Simulation summary

Within r2SCAN, Lu₂HfO₄S in #166 is found to have a bulk elastic modulus of 168 GPa.
Within r2SCAN+rVV10, Pt₂ZnAl in #4 is found to have a bulk elastic modulus of 198 GPa.
zirconium chloride in #18 was studied in r2SCAN+rVV10, where its bulk elastic modulus equals 14 GPa.
Within r2SCAN+U, iron(III) oxyfluoride in #26 is found to have a bulk elastic modulus of 59 GPa.
W₂ReC₃ in #189 was studied in r2SCAN, where its bulk elastic modulus equals 416 GPa.
Co8UO4(SO4)7 in Cmm2 was studied in r2SCAN+U, where its bulk elastic modulus equals 77 GPa.
zircon-type ScVO4 in I41/amd was studied in r2SCAN, where its bulk elastic modulus equals 165 GPa. In experiments on ScVO4 (I41/amd), the bulk modulus is 178 GPa (zircon, 300 K, high-pressure powder XRD).
La₃Bi₅O₈I₄Br₄ in #35 was studied in r2SCAN+rVV10, where its bulk elastic modulus equals 37 GPa.
Ra₂CeOsO₆ in #225 was studied in r2SCAN, where its bulk elastic modulus equals 148 GPa.
UTaN₃ in #62 was studied in r2SCAN, where its bulk elastic modulus equals 238 GPa.
Within r2SCAN+rVV10, ordered Cd₀.₈Zn₀.₂S in #160 is found to have a bulk elastic modulus of 65 GPa.
BiBTeO5 in P-1 was studied in r2SCAN, where its bulk elastic modulus equals 42 GPa.
Within r2SCAN+rVV10, Y₃SbTe₆ in #12 is found to have a bulk elastic modulus of 35 GPa.
Sn₃VMo₃SbO₁₆ in #11 was studied in r2SCAN, where its bulk elastic modulus equals 20 GPa.
Sr₄GdSn₁₁O₁₆ in #1 was studied in r2SCAN, where its bulk elastic modulus equals 36 GPa.
Within r2SCAN+rVV10, Al₃AsS₃ in #25 is found to have a bulk elastic modulus of 47 GPa.
Within r2SCAN+rVV10, ordered Ga₀.₅Al₀.₅As in #186 is found to have a bulk elastic modulus of 76 GPa.
Within r2SCAN, Sc₅SbSe₅ in #12 is found to have a bulk elastic modulus of 69 GPa.
Zr₃₂C₃₁ in #221 was studied in r2SCAN, where its bulk elastic modulus equals 224 GPa.
CdBe₃Te₄ in #215 was studied in r2SCAN+rVV10, where its bulk elastic modulus equals 55 GPa.
Within r2SCAN, Cu₂₃O₁₂ in #164 is found to have a bulk elastic modulus of 101 GPa.
Within PBEsol, LiRe₂Al in #99 is found to have a bulk elastic modulus of 173 GPa.
Within r2SCAN+rVV10, RbScO2 in P63/mmc is found to have a bulk elastic modulus of 110 GPa.
Within PBEsol, L12 TiCo3 in Pm-3m is found to have a bulk elastic modulus of 236 GPa.